r²SCAN+U+rVV10 predicts that ordered MoBr1.5Cl1.5 (Amm2) has a net spin moment of 0.00 μB per atom. r²SCAN+U gives MnCrO4 (P2/c) a calculated density of 5.10 g/cc and a DOS(E_F) of 0.095 per eV per atom. r²SCAN predicts that AlRe2O6 (P21/c) has a calculated density of 8.95 g/cc, an energy above the lowest-energy combination of other phases of 55 meV per atom, an energy of cohesion of 6.05 eV per atom and a DOS(E_F) of 0.33 per eV per atom. r²SCAN predicts that Hg2Ge3S7 (P2) has a calculated energy band gap of 1.87 eV. r²SCAN+U gives Ba2CrWO6 (I4/mmm) a calculated energy band gap of 0.82 eV. r²SCAN predicts that Rh4CuAl3 (I4/mmm) has a B_0 of 214 GPa. r²SCAN gives CaZn5 (P6/mmm) a calculated energy band gap of 0.00 eV. a study of an altermagnet's splitting in HSE06 (with r²SCAN+U's k-mesh correction) gives CuNiO(SO4) (C2/c) an average altermagnetic spin splitting (HSE06) of 0.109 eV. As measured, NbSe2 (P63/mmc) has a density of 6.3 g/cm³. r²SCAN+rVV10 gives 2H-NbSe2 (P63/mmc) a calculated density of 6.22 g/cc, an energy above the lowest-energy combination of other phases of -48 meV per atom, an energy of cohesion of 5.07 eV per atom and a DOS(E_F) of 0.33 per eV per atom. r²SCAN+U predicts that CaNiTi2O6 (R3) has a calculated density of 4.38 g/cc. HSE06 gives K2C2 (Pnma) a calculated direct band gap of 5.17 eV. r²SCAN gives TiWSi (P-62m) an E_f of -0.49 eV per atom. r²SCAN+rVV10 gives Rb4N5S2(N3) (Pmm2) an E_f of -0.35 eV per atom. HSE06 gives TlSO3F (P21/m) a calculated energy band gap of 6.15 eV. As measured, CuMnO2 (C2/m) has a volume of 11.38 Å³/atom (diffraction). r²SCAN+rVV10 gives CuMnO2 (C2/m) a V/N of 11.3 Å3/atom. r²SCAN gives Fe2MnAl (Fm-3m) a V/N of 12.4 Å3/atom.